First-principles data

## SnTl2MgS4 (I-42m)
PET-OMAD-S (machine-learned potential) results
second-order elastic constant C44: 9.41 GPa
isotropic Poisson ratio (VRH): 0.306
longitudinal acoustic velocity (polycrystalline average): 2.926 km/s
polycrystalline transverse sound velocity: 1.547 km/s
Debye temperature from elastic wave velocities: 177.7 K

## InAlSb2 (Pmm2)
PBEsol results
calculated band-gap energy: 0.46 eV

## In7P3As4 (R3m)
HSE06 results
calculated band-gap energy: 0.65 eV

## CdHgSe2 (Pmc21)
r2SCAN results
crystal density: 6.691 g cm⁻³
mean nearest-neighbor separation: 2.660 angstrom
unit-cell edge length a: 4.359 angstrom
b lattice parameter: 7.533 angstrom
lattice constant c: 7.119 angstrom
average distance from the Hg site to its 4 nearest neighbors: 2.678 angstrom

## CdAgPO4 (I-4), on the lattice of NaCdPO4
GW (G0W0 from r2SCAN) results
calculated Eg^dir: 4.394 eV

## Cd2V2O7 (C2/m)
SCAN+rVV10 results
atomic volume: 13.9 Å³ per atom
lab value: Cd2V2O7 (P-1): volume 12.79 Å³/atom (296 K, diffraction)

## V2B3 (Cmcm), +3% uniaxial strain along [100], other dimensions held
PBEsol results
softest optical mode frequency at q = 0 (negative if unstable): 183.9 cm⁻¹

## fluorite-type SrBr2
TASK results
calculated Eg^dir: 6.793 eV